PdNiBi2 (space group P-3m1, no. 164) was studied in GGA-PBEsol, where its unit-cell edge length a equals 4.186 Å, its lattice constant c equals 5.408 Å, its theoretical density equals 11.80 g/cm³, its average nearest-neighbor distance ⟨dNN⟩ equals 2.713 Å and its minimum nearest-neighbour distance equals 2.704 Å.
A two-dimensional (2D) nanosheet of BiSbSe2Te was studied in GGA-PBEsol, where its ionisation energy equals 5.70 eV.
Within HSE06, a SnPbSeTe(100) slab (space group P4/nmm, no. 129) (thickness t = 8.8 Å) is found to have an ionisation energy of 4.70 eV.
a cubic Li2S(110) slab (thickness t = 4.0 Å) was studied in BLYP, where its EA equals 1.58 eV.
InGaO3 (space group R32, no. 155) was studied in r²SCAN, where its calculated largest energy gap near the Fermi level equals 1.999 eV and its calculated energy gap between occupied and unoccupied states equals 1.999 eV. Measurements on InGaO3 (β-Ga2O3 type, C2/m) find a band gap of 3.3 eV (approximate).
Pb(Ga) in ordered Ga0.5Al0.5N (space group Pmn21, no. 31) (1-in-8 replacement) was studied in GGA-PBEsol, where its calculated largest energy gap near the Fermi level equals 1.725 eV and its calculated energy gap between occupied and unoccupied states equals 0.000 eV.
a Li2TaNbO6(11-20) slab (space group R-3, no. 148) (thickness t = 7.8 Å) was studied in GGA-PBE, where its ionisation energy equals 6.92 eV.
Neutral C(i) in Sn2Si4C5Ge (space group Cm, no. 8) (36-atom supercell) was studied in r²SCAN, where its largest host-atom relaxation distance equals 0.644 Å.
Within GGA-PBEsol, Li substituting for Zn in ScZnInO4 (space group R3m) (25% Li) is found to have a calculated largest energy gap near the Fermi level of 2.206 eV and a calculated energy gap between occupied and unoccupied states of 0.000 eV.
Within GGA-PBEsol, CaPd2Si2 (space group I4/mmm, no. 139) is found to have a DOS within ~0.2 eV of EF of 0.513 states/eV per atom.
Within GGA-PBEsol, a SnS2(001) slab (space group Fd-3m, no. 227) (thickness t = 7.8 Å) is found to have an EA of 4.96 eV. As measured, SnS2 (2H polytype, hexagonal layered, P-3m1) has an electron affinity of 4.16 eV (single crystal, (001) face, 300 K, IPES and XPS secondary electron cut-off).
The (010) surface of CdHg2Zn3Se6 (space group Cm) (12.7 Å film) was studied in GGA-PBE, where its average nearest-neighbor distance ⟨dNN⟩ equals 2.504 Å, its film thickness (nucleus to nucleus) equals 11.27 Å and its minimum nearest-neighbour distance equals 2.423 Å.
The (11-20) surface of CoCu (space group P-6m2) (6.2 Å film) was studied in GGA-PBE, where its average nearest-neighbor distance ⟨dNN⟩ equals 2.393 Å, its film thickness (nucleus to nucleus) equals 4.979 Å and its minimum nearest-neighbour distance equals 2.310 Å.
Neutral Va(C) in CaSc2CO2 (space group I4/mmm, no. 139) (30-atom supercell) was studied in GGA-PBE, where its calculated largest energy gap near the Fermi level equals 0.401 eV and its calculated energy gap between occupied and unoccupied states equals 0.059 eV.
a ZnHgSeTe(11-20) slab (space group R3m, no. 160) (thickness t = 6.4 Å) was studied in r²SCAN, where its calculated lowest direct band-gap energy E_dir equals 1.488 eV.
The (10-10) surface of Ti2CN (space group R-3m) (3.5 Å film) was studied in GGA-PBE (remark: doubtful: it includes the strain energy of another functional's geometry), where its surface energy σ equals 2.67 J/m².
CsLiBrCl (space group P4/nmm, no. 129) was studied in GGA-PBE, where its elastic constant C44 equals 5.04 GPa, its highest Γ-point phonon frequency of the simulation cell equals 378.0 1/cm, its mixing energy relative to CsLiBr2 and CsLiCl2 in the P4/nmm structure equals 10.16 meV atom⁻¹ and its Poisson's ratio (Voigt–Reuss–Hill average) equals 0.324.
Within GGA-PBE, ZrTi2N3 (space group P-3m1, no. 164) is found to have a unit-cell edge length a of 3.094 Å and a lattice constant c of 7.566 Å.
Within r²SCAN, a wurtzite MgTe(10-10) slab (thickness t = 15.8 Å) is found to have an EA of 3.07 eV.
Within GGA-PBEsol, the (110) surface of zinc-blende CdSe (space group F-43m) (6.5 Å film) is found to have an ionisation energy of 5.63 eV. When CdSe (phase not stated) is measured, the ionisation energy is 6.62 eV (single crystal, (110) face, 1x1 surface).
A two-dimensional (2D) nanosheet of alpha-MoO3 (space group Pnma, no. 62) (number of layers: 2) was studied in rev-vdW-DF2, where its ionisation energy equals 8.67 eV. When MoO3 (Pnma) is measured, the ionisation energy is 9.5 eV.
a monoclinic NbTe2(010) slab (thickness t = 7.2 Å) was studied in GGA-PBE, where its workfunction equals 5.07 eV.
Within PBE+rVV10L, a sheet of NbWS4 (space group Cm) (1 layer) (remark: doubtful: it includes the strain energy of another functional's geometry) is found to have a formation energy from the elements of -0.92 eV atom⁻¹.
Within GGA-PBEsol, a scheelite-type YVO4(001) slab (thickness t = 11.1 Å) is found to have an EA of 4.51 eV.